When Ba2O6SnZr [#123] is calculated with HSE06@PBE, the calculated energy band gap is 3.96 eV. In the lab, BaZr0.5Sn0.5O3 (alloy, Pm-3m) shows a band gap of 4.2 eV (UV-vis diffuse reflectance at room temperature).

When Ge2O6Sn [#5] (under biaxial strain of -2% in the (010) plane) is calculated with LDA (remark: doubtful: it relaxed to a cell whose proportions differ from the given one's by over 8%), the conduction-band effective mass is 0.32 m₀.

When c-BN is calculated with GW (G₀W₀@PBE), the calculated energy band gap is 6.04 eV. As measured, BN (F-43m) has a band gap of 6.4 eV (zincblende, 300 K).

We ran GGA-PBE on ordered InAs0.5Sb0.5 [#99] (initial structure: P4mm) (remark: doubtful) and found that its DOS within ~0.4 eV of EF is 0.368 states/eV per atom.

When MoSi4Ti3 [#47] (under biaxial strain of -0.75% in the (010) plane) is calculated with r²SCAN, the DOS within ~0.2 eV of EF is 0.546 states/eV per atom, the total energy per atom referenced to zero strain is 1.654 meV/atom and the mean in-plane stress σ∥ (positive = tensile) is -2.431 GPa.

We ran GGA-PBEsol on C3Mo2SiZr2 [#186] (uniaxial [1-100] strain of +1.5%) and found that its V/N is 12.7 Å3/atom.

We ran GGA-PBE on NiPt [#166] and found that its DOS within ~0.2 eV of EF is 1.481 states/eV per atom, its mean magnitude of the group velocity on the Fermi surface is 3.238 10⁵ m/s, its DOS spin polarization near EF is -66.60 %, its largest local magnetic moment (spin contribution) is 0.794 Bohr magnetons and its relative energy E_rel (reference: P2 structure) is 4.98 meV/atom. Experimentally, Ni0.5Pt0.5 (alloy, Fm-3m) has an ordered moment of 0.28 μB (for Ni, magnetic diffuse neutron scattering).

When Ag6InSn [#25] (under biaxial strain of +0.5% in the (100) plane) is calculated with GGA-PBE, the DOS within ~0.2 eV of EF is 0.317 states/eV per atom, the total energy per atom referenced to zero strain is 0.340 meV/atom and the mean in-plane stress σ∥ (positive = tensile) is 0.546 GPa.

When AlNi4Ti [#216] (under biaxial strain of -2.4% in the (001) plane) is calculated with GGA-PBEsol, the V/N is 11.6 Å3/atom.

We ran GGA-PBE on Mg3NCl3 [Pm-3m] (remark: doubtful) and found that its hole effective mass (harmonic mean over directions) is 0.649 m₀.

We ran GGA-PBE on MgZnB4C4 [P2/m] and found that its E_f is -0.02 eV atom⁻¹.

We ran PET-OMAD-S (machine-learned potential) on 3C-CSi and found that its polycrystalline shear modulus in the Voigt-Reuss-Hill approximation is 173.5 GPa, its aggregate Young's modulus Y (VRH) is 409.3 GPa, its relative energy E_rel (reference: P63mc structure) is -1.54 meV/atom, its ν_VRH is 0.179, its empirical Vickers hardness estimate is 26.20 GPa and its polycrystalline longitudinal sound velocity is 11.75 km/s. Experiment gives it a shear modulus of 168.3 GPa (β, cubic), a Young's modulus of 450 GPa (polycrystal, CVD, average of commercial grades), a Poisson's ratio of 0.14 (3C (β)), a microindentation hardness of 25.5 GPa (β) and a longitudinal speed of sound of 11.2 km/s (cubic).

We ran MACE-MPA-0 (machine-learned potential) on Zr3NbN4 [Imma] and found that its V/N is 12.0 Å3/atom.

When SnPbSi [Cm] is calculated with PET-OMAD-S (machine-learned potential), the V/N is 31.1 Å3/atom.

When GaAl2N3 [Cm] (-0.75% biaxial strain in the (010) plane) is calculated with GGA-PBEsol, the calculated lowest direct bandgap is 3.364 eV. Experiment gives GaAl2N3 (alloy, P63mc) a band gap of 4.87 eV (film, optical transmittance and reflectance).

When Co2PdPtNi2 [P3m1] (+1.6% uniaxial strain along [0001]) is calculated with GGA-PBEsol, the mean transverse strain ε_trans is -0.362 %.

We ran PBE+U on B2Fe2MnO6 [#58] and found that its magnetic moment per atom is 0.00 μB/atom.

We ran r2SCAN+D3(BJ) on ZnAl2O4 spinel [Fd-3m] (remark: doubtful) and found that its hole effective mass (harmonic mean over directions) is 0.940 m₀.

When VCoNiSi3 [R3m] (+3.6% uniaxial strain along [0001]) is calculated with BLYP, the DOS within ~0.4 eV of EF is 0.552 states/eV per atom.

When a 2D sheet of Sb2Te3 (in-plane εxx = εyy = +3%) is calculated with HSE, the calculated energy band gap is 0.76 eV.

We ran optB88-vdW on Se4Te2Zr3 [#156] and found that its E_f is -1.29 eV atom⁻¹.

When ordered Hf0.5Ti0.5IrSi2 [#6] (under biaxial strain of +2% in the (001) plane) is calculated with GGA-PBE, the calculated energy band gap is 0.00 eV.

We ran GGA-PBE on La3NbO7 [#63] and found that its lattice constant a is 11.19 Å, its lattice parameter b is 7.626 Å, its unit cell dimension c is 7.825 Å, its calculated density is 6.183 g cm⁻³, its average distance from each atom to its closest neighbor is 2.168 Å and its minimum distance from La to its nearest neighbors is 2.343 Å. As measured, it has a = 11.167, b = 7.629, c = 7.753 Å (diffraction, on the paper's own axes).

We ran LDA on Se4SnTi [#164] and found that its V/N is 22.4 Å3/atom.